Computed values

When Fr₂Te (francium telluride) [#225] is calculated with r2SCAN meta-GGA, the theoretical band-gap energy is 1.72 eV.
When the (201) surface of PbHfF6 [Cmme] is calculated with r2SCAN meta-GGA, the surface energy per unit area is 0.39 J m⁻².
We ran r2SCAN meta-GGA on Cu₂NbO₄F [#5] and found that its formation energy per atom is -1.90 eV per atom.
When Ir₂MnSi (iridium manganese silicide) [#139] is calculated with r2SCAN meta-GGA, the formation energy per atom is -0.54 eV per atom.
We ran r2SCAN meta-GGA on HfCrSn₂ intermetallic [#47] and found that its average volume per atom is 20.9 A^3/atom.
When Ru₃Ge₂ (ruthenium germanide) [#166] is calculated with r2SCAN meta-GGA, the formation energy per atom is -0.01 eV per atom.
We ran r2SCAN+rVV10 on TiP2 [P4/nmm] and found that its mass density is 4.29 g/cm^3, its cohesion energy is 4.88 eV per atom and its N(EF) is 0.40 per eV per atom. Experimentally, TiP2 (phase not stated) has a density of 4.272 g/cm³ (X-ray).
We ran r2SCAN+U on CrO(SO4) [P212121] and found that its average volume per atom is 11.8 A^3/atom.
We ran r2SCAN meta-GGA on the (110) surface of LiFe4N4 [I4/m] and found that its vacuum work function is 3.45 eV.
When vanadium monoarsenide [#63] is calculated with r2SCAN meta-GGA, the mass density is 6.39 g/cm^3, the signed distance to the hull of all other phases (positive above) is -101 meV atom⁻¹, the cohesion energy is 4.43 eV per atom and the N(EF) is 0.29 per eV per atom. Measurements on VAs (Pnma) find a density of 6.28 g/cm³.
When NiMnTe₃ (nickel manganese telluride) [#147] is calculated with r2SCAN+rVV10, the largest atomic magnetic moment is 4.26 μ_B, the net magnetization is 0.00 T, the abs(P(EF)) is 0.00 % and the E(lowest non-FM order) − E(FM) is -256 meV per magnetic atom.
When Cr₉Te (chromium telluride) [#129] is calculated with r2SCAN+rVV10 (remark: the magnetic order is undecided), the largest atomic magnetic moment is 2.97 μ_B, the net magnetization is 0.30 T and the abs(P(EF)) is 44 %.
When Fe₉Sn intermetallic [#12] is calculated with r2SCAN meta-GGA, the largest atomic magnetic moment is 2.84 μ_B, the net magnetization is 2.18 T, the abs(P(EF)) is 45 % and the E(lowest non-FM order) − E(FM) is 63 meV per magnetic atom.
We ran r2SCAN+U on NiCoScF7 [P-1] and found that its mass density is 4.08 g/cm^3 and its signed distance to the hull of all other phases (positive above) is 39 meV atom⁻¹.
When Cs₂TlCuMn₂Te₄ [#134] is calculated with HSE06 hybrid DFT, the theoretical band-gap energy is 0.81 eV.
When Ba₇Ir₆O₁₉ (barium iridium oxide) [#12] is calculated with r2SCAN meta-GGA, the average volume per atom is 14.5 A^3/atom. In experiments on Ba7Ir6O19 (C2/m), the volume is 14.58 Å³/atom (diffraction).